Calculations on Li3BiO4 [I4/mmm] with DFT-PBEsol yield a hole effective mass (harmonic mean over directions) of 1.322 mₑ.
Calculations on C10H7Cl2NO3S [P-1] with rVV10 (remark: doubtful) yield a hole effective mass (harmonic mean over directions) of 4.075 mₑ.
Calculations on MgRh2S4 [Fd-3m] with DFT-r2SCAN yield a hole effective mass (harmonic mean over directions) of 1.482 mₑ, a GH of 38.54 GPa, a Hill Young's modulus EH of 103.3 GPa, a single-crystal elastic constant C11 of 144.4 GPa and a single-crystal elastic constant C12 of 89.95 GPa.
Calculations on zirconium trisulphide (ZrS3) [Cmcm] (at 4.5 GPa) with r2SCAN+D3(BJ) (remark: doubtful) yield a hole effective mass (harmonic mean over directions) of 1.396 mₑ. Experiment gives ZrS3 (P21/m) at ambient pressure a hole mass of 0.49 m_e (along a, nano-ARPES).
With DFT-PBEsol, we obtain for GaAl4As4Sb [Imm2] (-0.75% biaxial strain in the (001) plane) a hole effective mass (harmonic mean over directions) of 0.209 mₑ, a strain energy per atom of 0.905 meV per atom and a mean in-plane stress (negative in compression) of -0.783 GPa.
Calculations on monoclinic Ba2BiTaO6 with GLLB-SC (remark: doubtful) yield a hole effective mass (harmonic mean over directions) of 0.465 mₑ.
Calculations on Ruddlesden-Popper Ba2SnO4 [I4/mmm] (at 3 GPa) with WC yield a hole effective mass (harmonic mean over directions) of 1.656 mₑ.
With DFT-r2SCAN, we obtain for BaCaBiF [P4/nmm] (remark: doubtful) a hole effective mass (harmonic mean over directions) of 0.932 mₑ.
With rev-vdW-DF2, we obtain for CuInBr4 [C2/m] (remark: doubtful: the gap is so narrow that the bands may be inverted) a hole effective mass (harmonic mean over directions) of 1.932 mₑ.
Calculations on Cs8SeSTe2 [P2/m] with DFT-r2SCAN (remark: doubtful) yield a hole effective mass (harmonic mean over directions) of 2.341 mₑ.
With DFT (LDA), we obtain for KAuSe2O8 [P-1] (on the lattice of KAuS2O8) a hole effective mass (harmonic mean over directions) of 2.142 mₑ.
With SG4, we obtain for Cd3Be2Se5 [Imm2] a hole effective mass (harmonic mean over directions) of 0.632 mₑ, a GH of 23.05 GPa, a Hill Young's modulus EH of 60.95 GPa, a polycrystalline Poisson's ratio ν (Hill average) of 0.322 and a polycrystalline longitudinal sound velocity of 4.020 km/s.
Calculations on ordered CdS0.2Se0.2Te0.6 [Cm] with BEEF-vdW yield a hole effective mass (harmonic mean over directions) of 0.434 mₑ.
Calculations on BeAg2F4 [I-42m] with optB88-vdW (remark: doubtful) yield a hole effective mass (harmonic mean over directions) of 2.297 mₑ.
With DFT-r2SCAN, we obtain for ordered Hf0.5Ti0.5MoO5 [P-1] (+2.4% uniaxial strain along [001], other dimensions held) (remark: doubtful) a hole effective mass (harmonic mean over directions) of 6.797 mₑ.
Calculations on HgB2GeO6 [R-3] with DFT-PBEsol yield a hole effective mass (harmonic mean over directions) of 1.713 mₑ.
With HSE06+D3(BJ), we obtain for C10H10F6IN2P [C2/m] (remark: doubtful) a hole effective mass (harmonic mean over directions) of 1.594 mₑ.
Calculations on C10H14O4Pt [P-1] (-0.5% biaxial strain in the (001) plane) with r2SCAN+rVV10 (remark: doubtful) yield a hole effective mass (harmonic mean over directions) of 2.085 mₑ.
Calculations on WSe2 [P-6m2] (+1.8% shear strain between [11-20] and [1-100]) with DFT-r2SCAN yield a hole effective mass (harmonic mean over directions) of 0.937 mₑ. As measured, WSe2 (1H monolayer, P63/mmc) has a hole mass of 0.4 m_e (monolayer, doped, scanning SET compressibility).
Calculations on SrO [P63/mmc] (+2% biaxial strain in the (11-20) plane, other dimensions held) with DFT (LDA) yield a hole effective mass (harmonic mean over directions) of 0.759 mₑ, a strain energy per atom of 9.261 meV per atom and a mean in-plane stress (negative in compression) of 4.593 GPa.
With DFT-HSE06, we obtain for In2SnTe [I-42d] (remark: doubtful: the gap is so narrow that the bands may be inverted) a hole effective mass (harmonic mean over directions) of 0.055 mₑ.
Calculations on ordered Mg0.5Cd0.5O [P4/nmm] with DFT (LDA) yield a hole effective mass (harmonic mean over directions) of 0.696 mₑ.
Calculations on Rb2NbO3F [I4mm] with DFT-r2SCAN yield a hole effective mass (harmonic mean over directions) of 1.659 mₑ.
Calculations on SbGaCl6 [R-3] with DFT-PBEsol (remark: doubtful: two programs disagree under PBEsol) yield a hole effective mass (harmonic mean over directions) of 1.541 mₑ.